Calculated properties

Ti5Ta3N4 (P4mm), C substituting for N (site 4 of 4), 1 in 16 / HSE06 hybrid DFT (remark: doubtful: it includes the strain energy of another functional's geometry) / energy of substitution: 0.53 eV
LaRh4Sn6 (I-42m, tetragonal), (001) facet, 14.4 Å thick film / r2SCAN meta-GGA / mean nearest-neighbour (NN) spacing: 2.665 Å / slab thickness d between the centres of the outermost atoms: 13.84 Å / shortest interatomic distance: 2.556 Å
InAl4P3Sb2 (Cm, monoclinic), C_P center (site 3 of 3), sublattice concentration 1/9 / DFT-LDA (remark: doubtful: it includes the strain energy of another functional's geometry) / energy of substitution: 2.03 eV
NaTaN2 (I-42d), Si substituting for N, 1 in 16 / r2SCAN+D3(BJ) / energy of substitution: 5.02 eV
K4ThO4 (C2/m), (010) surface, 5.6 Å film / HSE06 hybrid DFT / γ_surf: 0.68 J/m^2
TaCo5 (Cmmm) / r2SCAN meta-GGA / cell length a: 3.563 Å / b lattice parameter: 10.99 Å / c: 3.572 Å
W3MoSe4Te4 (Pm) / r2SCAN+D3(BJ) / electronic DOS in a window of about ±0.4 eV centered on the Fermi energy: 0.242 states/eV per atom
LiO2 (Pbca, orthorhombic) / r2SCAN meta-GGA / atomic volume: 9.3 Å3/atom [experiment: LiO2 (Fm-3m): volume = 8.59 Å³/atom (diffraction)]
O1-NiO2 (P-3m1, trigonal), Zn_Ni center, 11.1% Zn doping / r2SCAN+D3(BJ) / cell length a: 2.797 Å / c: 4.359 Å / avg. dopant–NN distance (6 neighbors): 1.960 Å / per-atom volume change ΔV/V_0: 0.918 %
Mg2Y3CrS8 (R-3m, rhombohedral), neutral V_Mg center, periodic cell with 28 atoms / DFT (PBEsol) / total magnetization of the cell: 4 μ_B / largest atomic spin magnetic moment: 2.697 μ_B
La3FeAl3Si2 (P-62m, hexagonal) / DFT (PBEsol) / atomic volume: 20.8 Å3/atom
In2AlGa2P3S3 (Pmm2) / HSE06 hybrid DFT / calculated E_g: 2.29 eV